Simulation summary

Crystal & Symmetry & Case & Theory & Remark & Result & experimental value \\
\hline
cubic perovskite KTaO$_{3}$ & - & +2.4% equibiaxial strain in (111) & revPBE & doubtful & hole mass (harmonic mean over directions) 1.590 m_e & - \\
cubic AlP & - & - & LDA & - & lattice constant a 5.443 Å; density 2.387 g/cm³; mean distance to the nearest neighbour 2.357 Å & a = 5.451 Å (cubic), density = 2.38 g/cm³ (zincblende) \\
Fe$_{3}$Co$_{3}$Ga$_{2}$C & P4mm & at 4.5 GPa & rSCAN & - & density of states within about 0.2 eV of the Fermi level 0.566 states/eV per atom; spin polarisation near the Fermi level -15.80 %; largest spin moment on one atom 2.765 μB & - \\
Sb & Im$\bar{3}$m & - & rSCAN & - & volume 26.9 Å³ per atom & Sb (R-3m): volume = 29.99 Å³/atom (78 K, diffraction) \\
MgCo2O4 & Fd-3m & started as Fd-3m & MACE-MPA-0 (machine-learned potential) & - & shear modulus (Hill average) 62.00 GPa; Young's modulus (Hill average) 163.4 GPa; energy relative to the Pmmn structure -34.79 meV/atom; Poisson's ratio (Hill average) 0.318; longitudinal speed of sound in a polycrystal 6.893 km/s; transverse speed of sound in a polycrystal 3.560 km/s & - \\
MgCdZn$_{2}$O$_{4}$ & Amm2 & - & PBEsol & - & lowest optical phonon at the zone centre (negative if imaginary) 40.98 cm⁻¹ & - \\
Pb$_{2}$ZrSnSe$_{6}$ & Cm & - & PBEsol & - & volume 31.1 Å³ per atom & - \\
θ-TaN & P$\bar{6}$m2 & - & MACE-MPA-0 (machine-learned potential) & - & formation energy -1.10 eV per atom & TaN (phase not stated): formation enthalpy = -243.3 kJ/mol (298 K) \\
La$_{2}$ScAlO$_{6}$ & C2/m & - & r2SCAN & - & volume 12.1 Å³ per atom & - \\
HfWN$_{2}$ & P$\bar{3}$m1 & - & SevenNet-l3i5 (machine-learned potential) & - & shear modulus (Hill average) 98.05 GPa; Young's modulus (Hill average) 267.2 GPa; elastic constant C11 443.1 GPa; elastic constant C12 257.8 GPa; elastic constant C13 226.8 GPa; elastic constant C33 633.3 GPa & - \\
Sr$_{2}$HfSnO$_{6}$ & Fm$\bar{3}$m & - & PBE & doubtful & density 6.717 g/cm³; lattice constant a 8.253 Å; mean distance from the Hf site to its 6 nearest neighbours 2.071 Å & - \\
K & Im-3m & - & PBE & doubtful & volume 71.8 Å³ per atom & volume = 72.23 Å³/atom (78 K, diffraction) \\
In$_{4}$GaPSb$_{4}$ & Cm & +2% equibiaxial strain in (010) & PBE & - & longest distance from Sb to its first shell of neighbours 2.934 Å; strain normal to the (010) plane -1.134 % & - \\
PtCu$_{3}$ & C2/m & - & PBE & - & density of states within about 0.2 eV of the Fermi level 0.361 states/eV per atom; mean Fermi velocity 6.772 10⁵ m/s & - \\
LaSO & Cmce & -1.5% uniaxial strain along [100] & r2SCAN & doubtful & hole mass (harmonic mean over directions) 0.974 m_e & - \\
Ba$_{3}$ZrSn$_{2}$O$_{9}$ & P4/mmm & - & PBEsol & - & volume 14.2 Å³ per atom & - \\
HfTa4C5 & Immm & +1% uniaxial strain along [001] & r2SCAN & - & volume 11.4 Å³ per atom & - \\
Cd$_{2}$MnO$_{4}$ & Fmmm & at 7.5 GPa & PBEsol & - & largest spin moment on one atom 2.455 μB & - \\
Cd3Hg3S5Se & P3m1 & - & PET-OMAD-S (machine-learned potential) & - & lowest optical phonon at the zone centre (negative if imaginary) 16.85 cm⁻¹ & - \\
GeSi$_{2}$O$_{6}$ & C2 & - & PBEsol & - & shortest distance from O to its first shell of neighbours 1.621 Å; longest distance from O to its first shell of neighbours 1.744 Å & - \\
CoFeSe$_{2}$ & P$\bar{4}$m2 & same cell size and shape as MnFeSe$_{2}$ & rev-vdW-DF2 & doubtful & mean distance to the nearest neighbour 2.292 Å; mean distance from the Co site to its 8 nearest neighbours 2.398 Å & - \\
KFe11O17 & R3m & - & PBE+U & - & volume 13.0 Å³ per atom & - \\
WMoO6 & P4mm & +0.8% uniaxial strain along [100] & PBE & - & energy relative to the unstrained cell 0.580 meV/atom; uniaxial stress, positive in tension 1.619 GPa & - \\
Ga$_{2}$AlN$_{3}$ & I$\bar{4}$m2 & - & PBEsol & - & bulk modulus 193 GPa & - \\